BaYbCo4O7 (Pna21): calculated and measured properties

Volume: calculated: r2SCAN+U 13.43 Å³/atom | measured: 13.34 Å³/atom (diffraction)